Calculated properties

According to SevenNet-0 (machine-learned potential), MgOF (space group C2/m) has a formation energy from the elements of -2.49 eV per atom. At the PBEsol+D3 level, GaTlLi2Te4 (space group I-4) shows a calculated minimum direct band gap of 1.079 eV. At the PET-OMAD-S (machine-learned potential) level, Cd3BeS3Te (space group R3m) shows an average volume per atom of 23.7 A^3/atom. At the DFT (PBEsol) level, Ag3InGa2O6 (space group C2/m) shows an average volume per atom of 12.8 A^3/atom. At the rSCAN level, Al3CuRh2 (space group P-3m1) shows a calculated bandgap of 0.00 eV. At the HISS level, CrV3 (space group P4/mmm) shows a density of electronic states g(E) within roughly 0.2 eV on either side of the Fermi level of 0.814 states/eV per atom and a ⟨vF⟩ of 4.785 10⁵ m/s. According to DFT (PBEsol), Heusler Fe2MnSi (-1.6% biaxial strain parallel to (110)) has a density ρ of 7.849 g/cm3, a mean NN distance of 2.350 angstrom, a minimum first-shell distance around Mn of 2.355 angstrom, a distance from Mn to its farthest first-shell neighbor of 2.393 angstrom and an ε⊥ (normal to the (110) plane) of 1.196 %. According to DFT (r2SCAN), Ru2Sc3Si (space group P4/mmm) has a density of electronic states g(E) within roughly 0.2 eV on either side of the Fermi level of 0.362 states/eV per atom, an orientationally averaged unscreened plasma frequency of 4.903 eV, an in-plane Drude plasma frequency of 5.557 eV, a Drude ħω_p (c-axis component) of 3.221 eV, a direction-averaged resistivity scaling figure of merit (ρ0λ) of 13.69 10⁻¹⁶ Ω m² and a ρ0λ within the basal plane of 10.74 10⁻¹⁶ Ω m². At the DFT (r2SCAN) level, B19 MoIr (space group Pmma) shows a frequency of the lowest Γ-point optical mode (negative values denote imaginary frequencies) of 94.56 cm⁻¹. According to PBEsol+D3(BJ), SnAu (space group P2/m) has an average volume per atom of 20.3 A^3/atom. In the lab, SnAu (P63/mmc) shows a volume of 22.35 Å³/atom (diffraction). At the r²SCAN+rVV10 level, Sn2Ge2SeS2Te (space group Pm) shows a hole conductivity effective mass (directional harmonic mean) of 0.642 m_0, a highest zone-center phonon frequency of the computed cell of 294.2 cm⁻¹ and a ΔH_mix relative to Sn2Ge2Se3Te (Pm) and Sn2Ge2S3Te (Pm) of 0.555 meV atom⁻¹. According to MACE-MPA-0 (machine-learned potential), CoGe (space group P6/mmm) has a frequency of the lowest Γ-point optical mode (negative values denote imaginary frequencies) of 44.05 cm⁻¹.